MnFeCoSi (No. 216) / GGA-PBE / volume 11.0 Å³/atom
CaTeO<sub>3</sub> (calcium tellurite) (No. 76) / r²SCAN / calculated band gap 3.76 eV
Na<sub>5</sub>AuSb<sub>2</sub> (No. 166) / r2SCAN+rVV10 / bulk modulus 26 GPa
KMn<sub>2</sub>O<sub>4</sub> (No. 11) / r2SCAN+U / density 3.75 g/cm³ / energy above competing phases 8 meV/atom
Li<sub>2</sub>PtO<sub>2</sub> (No. 71) / HSE / calculated least direct gap 3.76 eV
SrRh<sub>2</sub>Bi<sub>2</sub> (No. 154) / GGA-PBEsol / net moment 0.00 μB/atom
Sr<sub>4</sub>LaRh<sub>12</sub> (No. 119) / r²SCAN / density 8.65 g/cm³ / energy above competing phases 130 meV/atom / cohesive energy 4.69 eV/atom / states at Fermi level 0.81 per eV per atom
CrO(SO<sub>4</sub>) (No. 2) / r2SCAN+rVV10 / volume 11.2 Å³/atom
TiPN<sub>3</sub> (No. 6) / r2SCAN+rVV10 / net moment 0.00 μB/atom
Tl2CuMoF6 (Fm-3m) / HSE / net moment 0.00 μB/atom
ZnMoO4 (C2221) / r²SCAN / volume 25.3 Å³/atom; vs experimental value: ZnMoO4 (P-1): volume = 14.27 Å³/atom (diffraction)
NbReO6 (P1) / r2SCAN+U / energy of formation -2.29 eV/atom